Relaxed structures from a DFT study of N on O's site in WO3 (P21/c)

They can include metastable forms and reference structures, such as a clean host or a free molecule. Learned potentials proposed many of the starting structures, and made any amorphous part.

A periodic cell (NO47W16, charge +6, atomic moments summing to 0.8 μB), relaxed in r2SCAN with forces of up to 0.31 eV/Å left:
64
Lattice="0 -10.3897 0 10.5708 0 0.0118 5.0934 -5.1948 7.7434" pbc="T T T"
O 9.392 -1.583 0.055
O 3.947 -1.474 0.067
O 6.442 -3.188 0.235
W 1.16 -8.63 1.444
O 7.684 -5.27 1.491
O 8.001 -10.418 1.581
O 5.201 -10.28 1.591
W 6.67 -9.16 1.561
O 2.426 -5.508 1.631
W 1.349 -3.993 1.574
O 11.068 -10.231 1.68
O 4.989 -5.046 1.696
O 10.357 -4.993 1.668
W 6.445 -4.076 2.025
O 2.818 -2.714 2.026
W 4.129 -11.81 2.134
O 2.817 -8.32 2.148
O 8.027 -7.814 2.099
O 5.417 -7.652 2.093
O 10.754 -2.447 2.085
W 9.22 -1.475 2.111
W 3.914 -6.681 2.163
W 9.1 -6.356 2.196
O 10.666 -7.502 2.334
O 8.057 -2.768 2.304
O 5.51 -2.433 2.569
O 3.708 -11.117 3.681
O 6.608 -9.394 3.719
O 11.877 -4.211 3.75
O 11.953 -11.587 3.78
O 9.365 -11.226 3.797
O 6.545 -4.432 3.821
O 3.812 -6.324 3.855
O 8.992 -5.977 3.884
N 11.365 -10.666 3.964
O 5.012 -12.934 5.278
O 7.745 -12.866 5.329
W 6.589 -9.141 5.436
W 6.388 -14.034 5.537
O 10.405 -13.02 5.485
O 13.041 -12.887 5.533
O 5.115 -7.849 5.524
O 10.328 -7.813 5.532
O 7.741 -7.656 5.541
W 11.849 -3.978 5.474
O 13.004 -7.728 5.71
O 5.178 -10.394 5.861
O 7.877 -10.359 5.929
O 10.476 -5.231 5.93
W 9.225 -11.736 6.037
W 14.295 -11.528 6.017
O 12.998 -10.215 6.02
W 3.999 -6.505 6.049
O 5.216 -5.153 6.031
O 13.153 -5.183 5.961
W 8.958 -6.303 6.076
O 10.519 -10.387 6.216
O 7.77 -4.98 6.167
W 11.628 -8.791 6.258
O 6.298 -13.497 7.451
O 11.757 -13.963 7.609
O 6.47 -8.854 7.616
O 9.036 -12.145 7.715
O 14.424 -11.927 7.701

A periodic cell (NO119W40, charge +6, atomic moments summing to 0.8 μB), relaxed in r2SCAN with forces of up to 0.20 eV/Å left:
160
Lattice="5.0934 -10.3897 7.7434 -10.3788 -5.1948 -7.7494 5.4774 -10.3897 -7.7316" pbc="T T T"
O -4.331 -15.357 -13.627
O -3.515 -16.828 -11.655
O -0.998 -16.548 -11.627
O -6.402 -11.232 -11.564
N -4.09 -15.881 -11.526
W 1.594 -14.206 -9.973
O -5.13 -13.179 -9.951
O 0.113 -13.129 -9.962
O 0.139 -18.312 -9.939
O -2.457 -18.115 -9.886
O -2.492 -12.939 -9.939
O -2.342 -15.486 -9.498
W -1.073 -21.984 -9.379
O -2.293 -20.659 -9.36
W -1.024 -16.846 -9.416
O 0.378 -15.696 -9.422
W -6.362 -11.603 -9.396
W -1.014 -11.629 -9.393
O -4.871 -10.554 -9.423
O -7.573 -10.274 -9.385
O -2.292 -10.324 -9.44
O -4.863 -15.712 -9.326
W -3.713 -14.112 -9.308
O 1.574 -19.192 -7.783
O 1.539 -13.948 -7.779
O -3.697 -8.773 -7.774
O -1.096 -22.446 -7.685
O -1.099 -17.197 -7.707
O -1.061 -12.082 -7.697
O -6.354 -12.046 -7.698
O 4.236 -11.972 -7.654
O -6.388 -6.76 -7.661
O -3.709 -13.726 -7.595
W 1.442 -24.14 -6.195
O 2.576 -21.105 -6.058
O -0.096 -20.54 -6.101
W 1.472 -19.635 -6.092
O -2.676 -15.78 -6.064
O 2.639 -15.78 -6.08
O -0.079 -15.408 -6.114
O 5.27 -15.423 -6.066
W 1.414 -14.423 -6.1
O -2.563 -10.642 -6.128
O 2.833 -10.464 -6.112
O -5.261 -10.195 -6.064
O 0.068 -10.246 -6.112
W -3.663 -9.24 -6.094
W 1.497 -9.153 -6.108
W -3.836 -14.468 -5.736
O -7.6 -7.848 -5.673
O -2.32 -18.382 -5.589
O 0.395 -18.002 -5.561
O 5.634 -12.796 -5.606
W 4.079 -11.844 -5.602
O 0.4 -7.584 -5.571
W -6.22 -6.689 -5.561
O 3.044 -23.79 -5.472
O 0.328 -22.977 -5.464
W -1.399 -21.958 -5.532
O 2.986 -18.415 -5.548
W -1.12 -17.034 -5.534
W 4.083 -16.98 -5.535
O 0.436 -12.826 -5.524
W -1.086 -11.829 -5.513
W -6.345 -11.675 -5.529
O -2.251 -8.025 -5.549
O 2.971 -7.923 -5.498
W -1.118 -6.577 -5.539
O -2.268 -13.191 -5.434
O 2.976 -13.185 -5.438
O -4.914 -12.791 -5.443
O -4.777 -7.658 -5.421
O 1.397 -19.836 -3.935
O -3.868 -14.768 -3.903
O 1.412 -14.689 -3.937
O 6.745 -14.581 -3.937
O 4.236 -11.229 -3.903
O -3.811 -9.511 -3.922
O 1.431 -9.461 -3.945
O -3.865 -4.256 -3.937
O 4.094 -21.765 -3.845
O -1.207 -16.579 -3.839
O 4.054 -16.552 -3.841
O -6.515 -11.284 -3.838
O -1.105 -11.301 -3.842
O -1.201 -6.161 -3.845
O -2.655 -12.85 -2.373
O -5.37 -13.116 -2.299
O 2.622 -12.872 -2.256
W 1.386 -9.012 -2.256
W 1.375 -19.433 -2.231
W 6.671 -19.386 -2.231
O 5.193 -18.333 -2.215
O -2.68 -18.058 -2.175
O 2.603 -18.084 -2.202
O 7.894 -18.047 -2.222
W 1.378 -14.25 -2.245
W 6.646 -14.242 -2.22
W -3.888 -14.122 -2.166
O -0.073 -13.145 -2.226
O 5.22 -13.095 -2.234
W -3.867 -9.054 -2.232
O -0.075 -7.946 -2.225
O -2.664 -7.699 -2.231
O 2.635 -7.694 -2.228
W 1.355 -3.807 -2.22
O -0.093 -2.705 -2.213
O -2.665 -2.477 -2.184
O -0.09 -18.339 -2.144
O 5.505 -20.913 -1.656
O 8.1 -20.656 -1.651
W -1.258 -16.804 -1.658
W 4.027 -16.829 -1.66
O -5.055 -15.679 -1.652
O 0.235 -15.745 -1.696
O 5.508 -15.739 -1.714
O 2.826 -15.466 -1.675
O -2.455 -15.431 -1.673
W -1.183 -11.611 -1.67
O -5.066 -10.541 -1.677
O -2.441 -10.297 -1.689
O 2.828 -10.276 -1.684
W -1.246 -6.428 -1.661
O 0.215 -5.339 -1.705
O -2.488 -5.101 -1.676
W 3.995 -11.645 -1.644
O 0.267 -10.54 -1.621
O -3.901 -13.627 -0.226
O 6.66 -19.101 -0.054
O 1.34 -13.97 -0.05
O 6.522 -13.89 -0.052
O 1.302 -3.569 -0.078
O 4.006 -17.226 0.045
O -1.314 -12.088 0.019
O 3.948 -12.052 0.049
O 1.355 -8.704 -0.045
O -1.28 -6.855 0.036
O -0.34 -15.386 1.628
W 1.249 -14.418 1.638
W 1.269 -3.997 1.622
O 2.389 -15.818 1.67
O 7.61 -15.715 1.658
O 4.982 -15.336 1.679
W 6.397 -14.195 1.661
O 2.404 -10.573 1.662
O -0.235 -10.191 1.699
O 5.028 -10.158 1.679
W 1.355 -8.997 1.67
O 2.498 -5.33 1.658
O 2.757 -13.201 2.209
O 0.172 -12.823 2.17
O 5.426 -12.693 2.182
W 3.78 -11.727 2.217
W -1.204 -11.646 2.172
O 2.809 -7.951 2.164
O 0.173 -7.604 2.184
O 6.497 -14.583 3.813
O 1.251 -9.436 3.805
O 3.834 -11.31 3.918
W 3.874 -11.57 6.088

A periodic cell (NO47W16, charge +6, atomic moments summing to 0.8 μB), relaxed in r2SCAN with forces of up to 0.92 eV/Å left:
64
Lattice="0 -10.3897 0 10.5708 0 0.0118 5.0934 -5.1948 7.7434" pbc="T T T"
O 3.838 -6.883 0.059
O 9.355 -6.916 0.064
O 4.036 -1.722 0.05
O 9.21 -1.644 0.06
O 6.706 -3.261 0.205
W 1.243 -9.277 1.421
O 10.268 -10.105 1.517
O 2.423 -10.542 1.611
O 5.025 -10.306 1.636
W 6.5 -9.246 1.632
O 7.573 -5.384 1.58
O 5.055 -4.86 1.611
W 1.219 -4.046 1.622
O 2.385 -5.541 1.746
O 10.3 -5.084 1.653
O 7.714 -10.672 1.79
O 5.31 -7.679 2.019
O 10.748 -2.407 2.036
O 8.035 -8.01 2.135
W 8.926 -6.449 2.137
W 4.132 -6.283 2.128
W 6.65 -3.779 2.123
O 2.779 -2.831 2.133
W 3.892 -11.814 2.211
W 9.276 -11.708 2.206
O 10.822 -7.627 2.41
O 8.168 -2.869 2.438
O 5.499 -2.394 2.413
O 2.213 -8.06 2.832
N 11.847 -7.236 3.108
O 6.417 -9.422 3.76
O 9.029 -6.151 3.846
O 6.489 -4.473 3.833
O 11.719 -4.206 3.766
O 3.746 -11.357 3.877
O 9.4 -11.305 3.887
O 4.052 -6.132 3.864
O 7.782 -13.017 5.41
O 5.085 -13.108 5.471
W 6.482 -9.118 5.472
O 10.402 -7.996 5.518
O 7.781 -7.827 5.51
W 11.76 -3.932 5.488
O 10.343 -13.116 5.622
O 13.04 -13.007 5.559
O 5.076 -7.908 5.589
O 13.051 -7.861 5.583
W 6.499 -3.848 5.582
O 7.799 -10.473 5.904
O 13.101 -5.265 5.902
O 5.16 -10.509 5.994
O 10.505 -5.367 5.978
W 9.175 -11.681 6.114
W 14.377 -11.701 6.1
O 13.014 -10.413 6.102
W 9.1 -6.519 6.09
W 14.481 -6.475 6.1
O 7.811 -5.214 6.121
O 5.243 -5.25 6.218
O 10.511 -10.455 6.252
W 11.785 -8.944 6.25
O 6.531 -13.757 7.597
O 11.757 -14.131 7.671
O 6.48 -8.925 7.663

A periodic cell (NO47W16, charge +6, net moment 1 μB), relaxed in HSE06 with forces of up to 0.28 eV/Å left:
64
Lattice="0 -10.3897 0 10.5708 0 0.0118 5.0934 -5.1948 7.7434" pbc="T T T"
O 3.779 -6.778 0.039
O 9.293 -6.772 0.116
O 6.816 -3.471 0.119
O 3.923 -1.445 0.11
O 10.399 -10.301 1.33
W 1.204 -9.221 1.536
O 5.207 -5.092 1.527
W 1.239 -3.93 1.65
W 9.117 -1.464 1.598
W 6.653 -9.043 1.691
O 10.488 -5.164 1.728
O 7.855 -10.444 1.753
O 5.147 -10.192 1.779
O 7.861 -5.258 1.915
O 2.644 -5.112 1.856
W 6.553 -4.08 2.002
O 10.657 -2.419 1.997
O 2.407 -10.447 2.05
O 5.36 -7.603 2.076
W 3.867 -6.595 2.06
O 2.672 -7.848 2.196
O 8.013 -7.848 2.208
O 2.64 -2.588 2.233
O 5.281 -2.507 2.188
W 4.079 -11.572 2.295
O 10.722 -7.851 2.335
W 9.353 -6.603 2.287
O 7.972 -2.636 2.277
O 9.512 -11.185 3.8
O 6.502 -9.292 3.84
O 3.994 -6.14 3.888
O 6.322 -4.276 3.87
O 11.665 -4.069 3.854
O 4.011 -11.362 4.006
O 9.317 -6.268 3.971
N 10.462 -10.472 4.078
O 10.619 -10.427 5.328
O 7.524 -12.81 5.429
O 12.908 -7.69 5.374
W 6.471 -8.937 5.536
W 11.714 -3.722 5.543
O 12.962 -12.849 5.598
O 4.948 -7.946 5.61
O 7.659 -7.594 5.632
O 4.981 -13.211 5.739
O 10.247 -12.971 5.653
W 3.802 -6.367 5.684
W 6.451 -4.047 5.655
O 10.297 -8.023 5.814
O 8.022 -10.217 5.901
O 13.172 -5.085 5.932
O 7.91 -5.043 5.897
W 8.821 -11.798 6.047
O 13.091 -10.299 6.041
W 14.557 -11.711 6.146
O 5.323 -10.532 6.088
W 11.933 -8.932 6.137
W 9.249 -6.502 6.148
O 10.563 -5.281 6.092
O 5.287 -5.401 6.177
O 6.639 -13.958 7.637
O 14.092 -6.952 7.617
O 11.742 -13.963 7.733
O 6.471 -8.862 7.694

A periodic cell (NO47W16, charge +5), relaxed in HSE06 with forces of up to 0.52 eV/Å left:
64
Lattice="0 -10.3897 0 10.5708 0 0.0118 5.0934 -5.1948 7.7434" pbc="T T T"
O 3.82 -6.805 0.044
O 9.288 -6.708 0.087
O 6.845 -3.454 0.109
O 3.943 -1.458 0.087
O 10.413 -10.265 1.358
W 1.227 -9.179 1.546
O 5.185 -5.04 1.565
W 9.113 -1.423 1.625
W 6.512 -9.096 1.683
W 1.235 -3.888 1.665
O 7.846 -10.451 1.773
O 5.12 -10.223 1.761
O 2.586 -5.235 1.845
O 10.482 -5.11 1.762
O 7.848 -5.247 1.908
O 2.446 -10.401 2.015
W 6.544 -4.027 2.022
O 10.671 -2.392 1.993
O 5.41 -7.571 2.076
W 3.854 -6.563 2.095
O 8.046 -7.88 2.171
O 2.721 -2.659 2.174
O 5.427 -2.444 2.174
W 3.947 -11.751 2.281
O 2.732 -7.882 2.251
O 10.761 -7.78 2.292
W 9.289 -6.608 2.279
O 8.037 -2.659 2.301
O 9.499 -11.197 3.815
O 6.51 -9.292 3.845
O 4.036 -6.136 3.919
O 6.339 -4.279 3.897
O 11.731 -4.057 3.866
O 3.964 -11.457 3.988
O 9.275 -6.281 3.975
N 10.449 -10.462 4.101
O 10.608 -10.441 5.344
O 7.553 -12.817 5.428
O 12.916 -7.648 5.385
W 6.496 -8.948 5.541
O 10.266 -12.984 5.641
O 12.968 -12.845 5.638
O 4.965 -7.957 5.633
O 7.665 -7.6 5.625
W 11.739 -3.739 5.562
O 4.985 -13.211 5.74
W 3.836 -6.372 5.726
W 6.398 -3.991 5.675
O 10.3 -8.02 5.786
O 8.029 -10.228 5.921
O 13.223 -5.063 5.945
O 7.932 -5.021 5.94
O 5.313 -10.534 6.042
O 13.081 -10.278 5.985
W 8.848 -11.809 6.061
W 14.488 -11.632 6.123
W 11.896 -8.868 6.126
W 9.194 -6.42 6.125
O 10.599 -5.301 6.055
O 5.33 -5.414 6.218
O 6.651 -13.911 7.639
O 14.106 -6.926 7.629
O 11.704 -14.008 7.718
O 6.481 -8.876 7.696

A periodic cell (NO47W16, charge +3), relaxed in HSE06 with forces of up to 0.43 eV/Å left:
64
Lattice="0 -10.3897 0 10.5708 0 0.0118 5.0934 -5.1948 7.7434" pbc="T T T"
O 9.351 -6.698 0.043
O 9.302 -1.532 0.035
O 6.491 -3.514 0.104
O 4.126 -1.518 0.053
O 2.429 -10.6 1.458
W 1.295 -9.254 1.538
O 7.742 -10.622 1.732
O 10.383 -10.215 1.738
W 6.601 -9.243 1.651
O 2.521 -5.378 1.707
O 7.558 -5.38 1.65
W 1.297 -4.085 1.664
O 5.05 -10.184 1.798
O 10.437 -5.28 1.846
O 5.006 -4.951 1.83
O 2.737 -8.002 2.01
O 8.219 -8.026 2.002
W 6.364 -3.834 1.971
O 2.786 -2.763 2.025
O 5.507 -7.582 2.064
W 8.906 -6.372 2.144
O 8.072 -2.858 2.127
O 10.73 -2.498 2.086
W 3.85 -11.718 2.165
W 3.971 -6.669 2.162
W 9.24 -1.482 2.161
O 5.459 -2.311 2.316
O 11.012 -8.144 3.154
N 11.67 -8.982 3.742
O 3.675 -11.354 3.845
O 6.592 -9.247 3.796
O 6.577 -4.202 3.831
O 11.86 -4.117 3.801
O 9.208 -11.48 3.857
O 3.882 -6.352 3.867
O 8.94 -6.208 3.873
O 4.947 -13.126 5.467
W 6.467 -8.992 5.514
W 11.758 -3.809 5.518
W 6.423 -14.121 5.591
O 10.257 -13.17 5.584
O 7.639 -12.822 5.592
O 4.945 -7.985 5.595
O 12.933 -12.829 5.661
O 10.192 -7.977 5.653
O 7.61 -7.616 5.726
O 12.882 -7.64 5.673
O 5.302 -10.571 5.864
O 10.668 -10.537 5.889
O 7.95 -10.258 5.944
O 10.588 -5.373 5.87
O 13.229 -5.082 5.947
W 9.167 -11.587 6.021
O 13.177 -10.199 6.029
W 11.673 -8.893 6.037
O 5.345 -5.34 5.987
W 14.374 -11.553 6.073
W 14.458 -6.398 6.061
W 9.084 -6.342 6.094
O 7.905 -4.994 6.12
O 6.263 -13.865 7.629
O 11.692 -14.137 7.682
O 9.162 -11.88 7.737
O 6.336 -8.983 7.702

A periodic cell (NO47W16, charge +2, net moment 1 μB), relaxed in HSE06 with forces of up to 0.18 eV/Å left:
64
Lattice="0 -10.3897 0 10.5708 0 0.0118 5.0934 -5.1948 7.7434" pbc="T T T"
O 4.099 -6.685 0.004
O 6.486 -3.611 0.01
O 9.297 -1.566 0.026
O 9.309 -6.658 0.06
O 4.083 -1.507 0.066
O 2.428 -10.595 1.572
W 1.239 -9.246 1.576
O 7.737 -10.625 1.733
O 10.358 -10.269 1.67
W 6.604 -9.239 1.669
O 2.53 -5.393 1.721
O 7.604 -5.384 1.744
W 1.319 -4.093 1.689
O 5.056 -10.182 1.819
O 5.026 -4.973 1.821
W 6.371 -3.826 1.775
O 10.441 -5.268 1.872
O 2.835 -8.032 1.969
O 8.217 -8.03 2.029
O 5.557 -7.576 2.103
O 8.062 -2.861 2.101
O 2.787 -2.778 2.058
O 10.726 -2.518 2.112
W 3.846 -11.715 2.181
W 3.992 -6.693 2.177
W 8.946 -6.397 2.205
O 5.46 -2.322 2.222
W 9.24 -1.496 2.161
O 11.01 -8.02 2.953
N 11.624 -8.939 3.688
O 6.602 -9.265 3.824
O 6.534 -4.134 3.831
O 11.867 -4.131 3.828
O 9.19 -11.485 3.854
O 3.735 -11.395 3.875
O 3.868 -6.373 3.891
O 8.962 -6.22 3.933
O 4.91 -13.123 5.518
W 6.476 -8.993 5.539
W 11.762 -3.808 5.543
W 6.415 -3.729 5.545
O 10.24 -13.185 5.591
O 7.624 -12.796 5.604
O 4.946 -7.991 5.608
O 12.907 -12.812 5.681
O 10.178 -7.96 5.659
O 7.597 -7.601 5.744
O 12.869 -7.609 5.697
W 11.673 -8.916 5.755
O 5.308 -10.564 5.906
O 10.647 -10.554 5.863
O 13.177 -10.194 5.939
O 10.59 -5.369 5.916
W 9.154 -11.605 6.032
O 7.951 -10.248 5.974
O 5.346 -5.336 5.992
O 13.238 -5.061 5.974
W 14.386 -11.557 6.083
W 14.463 -6.395 6.062
W 9.072 -6.321 6.109
O 7.899 -4.97 6.114
O 11.687 -14.123 7.699
O 6.267 -13.853 7.665
O 6.347 -8.979 7.726

A periodic cell (NO47W16, charge +1, net moment 2 μB), relaxed in HSE06 with forces of up to 0.17 eV/Å left:
64
Lattice="0 -10.3897 0 10.5708 0 0.0118 5.0934 -5.1948 7.7434" pbc="T T T"
O 3.949 -6.742 0.035
O 9.239 -6.737 0.032
O 6.62 -3.616 0.03
O 3.981 -1.571 0.026
O 9.238 -1.55 0.041
W 1.25 -9.211 1.609
O 2.452 -10.546 1.693
O 5.056 -10.223 1.708
O 10.346 -10.218 1.689
W 6.528 -9.187 1.657
O 2.458 -5.344 1.747
O 10.34 -5.033 1.722
W 1.243 -3.992 1.654
O 7.744 -10.53 1.753
O 7.734 -5.341 1.783
O 5.056 -5.021 1.755
W 6.525 -4.026 1.818
O 2.744 -7.983 2.148
O 8.044 -7.947 2.137
O 5.425 -7.603 2.107
O 10.739 -7.626 2.118
O 2.757 -2.759 2.132
O 10.723 -2.41 2.113
W 3.929 -11.795 2.194
W 9.202 -11.793 2.208
W 3.895 -6.619 2.207
W 9.237 -6.615 2.211
O 8.041 -2.764 2.196
O 5.447 -2.413 2.155
O 6.475 -9.339 3.824
N 11.777 -9.338 3.825
O 6.485 -4.173 3.841
O 11.761 -4.15 3.83
O 3.871 -11.415 3.892
O 9.217 -11.402 3.906
O 3.882 -6.257 3.914
O 9.201 -6.263 3.917
W 6.449 -8.977 5.527
W 11.729 -3.79 5.533
O 4.929 -13.172 5.586
O 10.207 -13.181 5.617
O 7.618 -12.809 5.552
O 12.895 -12.816 5.59
O 4.93 -7.974 5.613
O 10.227 -8.011 5.632
O 7.62 -7.621 5.586
O 12.886 -7.617 5.635
W 6.465 -3.778 5.571
W 11.751 -8.954 5.881
O 5.304 -10.561 6.006
O 10.619 -10.57 6.045
O 7.918 -10.247 5.981
O 13.191 -10.234 5.959
O 5.348 -5.36 6.041
O 10.614 -5.381 6.013
O 7.937 -5.03 5.989
O 13.224 -5.039 5.985
W 9.126 -11.589 6.073
W 14.426 -11.615 6.066
W 9.127 -6.389 6.069
W 14.44 -6.371 6.083
O 6.429 -13.98 7.637
O 11.698 -14.035 7.694
O 6.411 -8.846 7.69

A periodic cell (NO47W16, net moment 1 μB), relaxed in HSE06 with forces of up to 0.27 eV/Å left:
64
Lattice="0 -10.3897 0 10.5708 0 0.0118 5.0934 -5.1948 7.7434" pbc="T T T"
O 3.988 -6.732 0.036
O 9.264 -6.784 0.053
O 3.968 -1.56 0.059
O 9.242 -1.56 0.053
W 1.259 -9.191 1.641
O 2.461 -10.536 1.689
O 7.745 -10.525 1.742
O 5.06 -10.208 1.721
O 10.349 -10.21 1.741
W 6.533 -9.176 1.671
O 2.45 -5.336 1.741
O 7.738 -5.342 1.745
O 5.041 -5.016 1.749
O 10.334 -5.006 1.716
W 1.242 -3.983 1.666
W 6.53 -3.998 1.708
O 2.756 -7.954 2.129
O 5.432 -7.594 2.141
O 10.731 -7.587 2.1
O 10.719 -2.4 2.145
W 3.926 -11.787 2.212
W 9.201 -11.788 2.214
O 8.037 -7.949 2.17
W 3.919 -6.588 2.213
W 9.221 -6.598 2.212
O 2.748 -2.751 2.164
O 8.036 -2.757 2.173
O 5.436 -2.404 2.17
O 6.479 -9.358 3.838
N 11.816 -9.301 3.807
O 6.503 -4.177 3.843
O 11.763 -4.17 3.841
O 3.873 -11.393 3.911
O 9.163 -11.411 3.916
O 3.863 -6.244 3.922
O 9.2 -6.228 3.915
W 6.439 -8.981 5.539
W 11.73 -3.79 5.542
O 4.954 -13.182 5.595
O 10.224 -13.173 5.611
O 7.637 -12.814 5.585
O 12.919 -12.84 5.592
W 11.738 -9.022 5.594
O 4.918 -7.99 5.614
O 12.903 -7.66 5.588
O 7.605 -7.626 5.594
W 6.478 -3.812 5.551
O 10.188 -7.984 5.669
O 5.339 -10.575 6.035
O 10.623 -10.575 5.964
O 7.933 -10.231 6.014
O 5.317 -5.375 6.024
O 10.604 -5.363 6.047
O 7.916 -5.061 5.995
O 13.196 -5.068 6.015
W 9.104 -11.598 6.069
W 14.433 -11.609 6.093
O 13.224 -10.264 6.061
W 9.153 -6.426 6.092
W 14.418 -6.392 6.087
O 6.411 -14.007 7.662
O 11.697 -14.01 7.709
O 6.41 -8.817 7.704
O 11.673 -8.815 7.75

A periodic cell (NO47W16, charge -1), relaxed in HSE06 with forces of up to 0.32 eV/Å left:
64
Lattice="0 -10.3897 0 10.5708 0 0.0118 5.0934 -5.1948 7.7434" pbc="T T T"
O 3.975 -6.761 0.045
O 6.601 -3.592 0.02
O 9.245 -6.774 0.051
O 3.979 -1.578 0.061
O 9.25 -1.581 0.067
O 2.457 -10.543 1.708
O 7.734 -10.53 1.739
O 5.055 -10.203 1.712
O 10.325 -10.212 1.693
W 1.245 -9.196 1.68
W 6.533 -9.174 1.673
O 2.453 -5.327 1.729
O 7.747 -5.338 1.744
O 5.047 -5.013 1.718
O 10.338 -5.002 1.709
W 1.248 -3.982 1.663
W 6.535 -3.984 1.698
O 2.769 -7.94 2.112
O 5.451 -7.594 2.146
O 10.725 -7.578 2.103
W 3.928 -11.784 2.205
W 9.212 -11.781 2.212
O 8.041 -7.953 2.173
W 3.93 -6.585 2.201
W 9.213 -6.588 2.207
O 2.753 -2.754 2.167
O 8.044 -2.752 2.196
O 5.441 -2.398 2.178
O 10.73 -2.399 2.157
O 6.482 -9.373 3.831
N 11.779 -9.317 3.794
O 11.771 -4.181 3.838
O 3.884 -11.395 3.905
O 9.178 -11.393 3.912
O 3.882 -6.214 3.901
O 9.193 -6.206 3.907
O 6.488 -4.191 3.857
W 6.447 -8.992 5.534
W 11.746 -9.027 5.472
W 11.739 -3.8 5.541
O 4.947 -13.179 5.605
O 10.23 -13.177 5.606
O 7.637 -12.849 5.587
O 12.913 -12.833 5.581
O 4.94 -7.991 5.607
O 10.191 -7.966 5.622
O 7.618 -7.641 5.584
O 12.933 -7.606 5.61
W 6.459 -3.836 5.569
O 5.329 -10.571 6.038
O 10.592 -10.574 6.023
O 7.911 -10.254 6.014
O 13.219 -10.268 6.015
O 5.292 -5.386 6.017
O 10.61 -5.361 6.048
O 7.916 -5.09 6.009
O 13.2 -5.037 6.038
W 9.121 -11.602 6.079
W 14.424 -11.606 6.087
W 9.165 -6.441 6.087
W 14.368 -6.43 6.094
O 6.414 -14.014 7.687
O 11.696 -13.998 7.711
O 6.413 -8.808 7.702

A periodic cell (NO47W16, charge +4, net moment 1 μB), relaxed in HSE06 with forces of up to 0.33 eV/Å left:
64
Lattice="0 -10.3897 0 10.5708 0 0.0118 5.0934 -5.1948 7.7434" pbc="T T T"
O 9.32 -6.741 0.098
O 6.833 -3.519 0.103
O 3.937 -1.479 0.072
O 10.399 -10.23 1.386
W 1.236 -9.184 1.556
O 5.148 -5.013 1.635
O 5.085 -10.202 1.748
W 6.441 -9.026 1.674
W 1.183 -3.837 1.669
O 7.789 -10.448 1.838
O 10.448 -5.09 1.764
W 9.066 -1.339 1.768
O 7.823 -5.273 1.897
O 2.545 -5.243 1.856
O 2.448 -10.421 1.987
O 5.42 -7.529 2.017
W 6.548 -4.03 2.007
O 10.677 -2.371 1.978
O 8.049 -7.894 2.147
O 5.441 -2.421 2.135
O 2.753 -7.891 2.182
W 3.805 -6.5 2.154
O 2.729 -2.677 2.159
W 3.951 -11.756 2.264
O 10.786 -7.762 2.292
W 9.298 -6.622 2.258
O 8.045 -2.673 2.319
O 9.512 -11.191 3.792
O 6.424 -9.228 3.833
O 11.72 -4.045 3.842
O 4.004 -6.197 3.933
O 6.378 -4.219 3.884
O 3.969 -11.474 3.974
O 9.265 -6.308 3.96
N 10.625 -10.533 4.076
O 12.87 -7.69 5.433
O 7.601 -12.78 5.45
O 10.647 -10.53 5.459
W 6.449 -8.942 5.54
W 11.722 -3.747 5.547
O 12.937 -12.839 5.649
O 7.626 -7.589 5.625
O 4.985 -13.213 5.726
O 10.205 -13.098 5.654
O 4.9 -7.961 5.693
W 6.559 -3.941 5.656
O 10.269 -8.069 5.788
W 3.854 -6.358 5.85
O 7.948 -10.209 5.878
O 13.174 -5.09 5.912
O 7.931 -5.039 5.899
W 8.959 -11.685 6.004
O 5.328 -10.544 6.034
O 13.159 -10.288 5.995
O 10.584 -5.349 6.035
W 14.557 -11.722 6.118
W 11.924 -8.984 6.121
W 9.261 -6.544 6.105
O 5.307 -5.357 6.154
O 6.634 -13.933 7.636
O 11.707 -14.041 7.7
O 9.026 -11.822 7.725
O 6.463 -8.867 7.697
O 14.111 -6.813 7.704

A periodic cell (NO47W16, charge +4, net moment 1 μB), relaxed in HSE06 with forces of up to 0.49 eV/Å left:
64
Lattice="0 -10.3897 0 10.5708 0 0.0118 5.0934 -5.1948 7.7434" pbc="T T T"
O 4.076 -6.737 0.011
O 9.352 -1.526 0.031
O 9.453 -6.815 0.058
O 2.444 -10.468 1.549
W 6.61 -9.237 1.641
W 1.29 -9.12 1.571
O 7.708 -5.311 1.586
O 7.781 -10.582 1.7
O 2.584 -5.315 1.671
W 1.31 -4.068 1.65
O 5.064 -10.234 1.805
O 10.429 -10.202 1.832
O 5.128 -5.001 1.785
O 10.475 -5.285 1.875
W 6.438 -3.793 1.862
O 8.114 -7.978 2.007
O 2.729 -2.693 1.96
O 2.682 -7.934 2.13
O 5.451 -7.638 2.117
O 8.038 -2.778 2.076
O 10.702 -2.514 2.132
W 9.288 -11.8 2.186
W 3.835 -11.679 2.166
W 3.994 -6.616 2.194
W 8.959 -6.388 2.183
O 5.407 -2.382 2.256
O 10.839 -7.912 3.041
O 6.594 -9.318 3.809
O 6.638 -4.209 3.797
O 11.914 -4.118 3.812
O 9.181 -11.473 3.888
O 3.683 -11.422 3.862
O 3.925 -6.249 3.884
O 8.846 -6.144 3.894
N 10.821 -8.57 4.186
O 10.237 -7.992 5.236
O 4.982 -13.219 5.459
W 6.373 -9.101 5.514
W 11.667 -3.922 5.522
W 6.521 -3.825 5.523
O 10.29 -13.158 5.552
O 7.666 -12.86 5.612
O 4.965 -7.983 5.55
O 12.934 -7.652 5.61
O 12.945 -12.838 5.746
O 7.641 -7.672 5.741
O 5.302 -10.632 5.835
O 10.582 -5.423 5.793
O 10.677 -10.52 5.946
O 7.952 -10.273 5.999
W 11.944 -9.076 6.002
W 8.986 -6.428 6.045
O 5.408 -5.365 5.989
O 13.259 -5.058 5.994
W 14.44 -11.836 6.081
W 9.164 -11.58 6.056
O 13.281 -10.223 6.085
W 14.472 -6.371 6.069
O 7.931 -4.995 6.194
O 11.634 -14.152 7.674
O 6.228 -13.832 7.676
O 6.275 -8.989 7.69
O 11.58 -8.664 7.724
O 9.252 -6.778 7.723
